First-principles data

antimony in silver at −1 GPa and 390 °C | VASP (PBE) (remark: positive pressure is hydrostatic tension) | ΔV_rel(solute): 7.69 Å^3 | ν0: 1.93 THz | activation energy Q for solute diffusion: 1.33 eV | solute diffusion coefficient as log₁₀ D (D in cm²/s): -12.01
monoclinic Sm4N2Se3 (#12) | r2SCAN (remark: 4f moments left out) | net spin moment: 0.00 Bohr magnetons per atom
rhombohedral Ge3Ir2Te3 (#148) | r2SCAN | formation energy: -0.40 eV/atom
rhombohedral lanthanum aluminate (#167) | r2SCAN | optical permittivity ε_opt: 4.40 | lowest Γ-point optical vibrational wavenumber: 33 cm-1 | ω_max(Γ) with LO–TO splitting: 767 cm-1 [expt.: electronic permittivity 4.51 (perovskite, single crystal, FTIR reflectivity with factorized TO-LO fit)]
cubic yttrium fluorosulfide (#198) | PBEsol ΔSCF, scaled to measurement | est. first 4f-to-5d transition energy of Ce(III) in absorption: 3.50 eV
monoclinic magnesium dimolybdate (#14) | r2SCAN | density ρ: 3.44 g/cm3 | energy above the lowest-energy combination of other phases: 6 meV atom⁻¹ | atomisation energy per atom: 5.60 eV/atom
orthorhombic Ca2LaMg4Ge4 (#71) | r2SCAN | calculated energy band gap: 0.00 eV
TlAl3P2S2 (I-4m2) | rev-vdW-DF2 | volume per atom: 22.1 Å3/atom
ZrC (B1) at C richness 0.3 | VASP (PBEsol) | mean surface energy ⟨γ⟩: 1.92 J/m² | percentage of {100} facets: 78.9 % | spread of the work function Φ: 149 meV | mean surface stress: 2.34 N/m
tetragonal Mg3Pd2Au2 (#139), (001) slab | r2SCAN | surface energy per unit area: 1.08 J/m²
hexagonal RbPbBiF6 (#174) | r2SCAN | formation energy: -2.69 eV/atom
trigonal Ac2BiI2 (#164) | vdW-DF-cx | E_exfol: 12.7 meV/Å^2
pyrochroite Mn(OH)2 (P-3m1) | r2SCAN+rVV10 | E_exfol: 37.7 meV/Å^2 | exfoliation energy E_exf (dispersion term omitted): 22.4 meV/Å^2
orthorhombic uranyl bromide (#62) | r2SCAN | density ρ: 6.05 g/cm3 | energy above the lowest-energy combination of other phases: -13 meV atom⁻¹ | atomisation energy per atom: 5.14 eV/atom
CsRu4As3 (P4/mmm) | r2SCAN+rVV10 | volume per atom: 20.7 Å3/atom
CdSb2O4 (Pbcn) | r2SCAN+D4 | energy above the lowest-energy combination of other phases: 43 meV atom⁻¹